- ordered Ge0.875Si0.125 (space group #156): PBE (remark: doubtful: the gap is so narrow that the bands may be crossed or inverted) theoretical smallest direct gap 0.103 eV
- MgGeO2 (space group C2/m): PBE+D3(BJ) theoretical smallest direct gap 2.579 eV
- CuPt-ordered GaP0.5As0.5 (space group #160): HSE06 theoretical smallest direct gap 1.905 eV; vs expt.: GaP0.5As0.5 (alloy, F-43m): smallest direct gap = 2.04 eV (polycrystal, 1e+17 carriers per cm³, 300 K, electroreflectance)
- Ga3AlAs4 (space group Cm), -1% biaxial strain in the (001) plane: PBE theoretical smallest direct gap 0.843 eV; vs expt.: Ga0.75Al0.25As (alloy, F-43m): band gap = 1.81 eV (film, 300 K, direct, reflectivity)
- CsCl-type CsBr (space group Pm-3m), at 6 GPa: HSE06@PBE theoretical smallest direct gap 5.644 eV; vs expt.: CsBr (Pm-3m) at ambient pressure: band gap = 7.3 eV
- Mg3Zn3Al4N8 (space group C2), +3% uniaxial strain along [010]: r2SCAN theoretical smallest direct gap 2.569 eV
- InGa2BN4 (space group Cm), at 5 GPa: PBE theoretical smallest direct gap 1.212 eV
- ordered Na0.25Li1.75O (space group #215), shear strain of +3% between the [110] and [001] directions: HSE06@PBE theoretical smallest direct gap 6.029 eV
- ordered Sn0.5Ge0.5C7 (space group #115): HSE06 theoretical smallest direct gap 2.903 eV
- cubic germanium selenide: revPBE theoretical smallest direct gap 0.376 eV; vs expt.: GeSe (orthorhombic layered, Pnma): smallest direct gap = 1.21 eV (300 K, photoreflectance)
- ordered Cs0.6K0.4Cl (space group #123): HSE06@PBE theoretical smallest direct gap 6.200 eV
- indium niobate (InNbO4) (space group #13): PBEsol theoretical smallest direct gap 3.402 eV
- Ge5Si (space group #44), -3% axial strain along [100] at fixed cross-section: LDA theoretical smallest direct gap 0.884 eV
- HfGeSi2O8 (space group #47), P = 20 GPa: PBEsol theoretical smallest direct gap 1.794 eV
- ordered Hf0.25Zr0.25Ti0.5O2 (space group #82), +1.2% biaxial strain parallel to (001): PBE theoretical smallest direct gap 3.201 eV
- NiPtO4 (nickel platinum oxide), nanosheet, +1% in-plane biaxial strain: PBEsol theoretical smallest direct gap 0.604 eV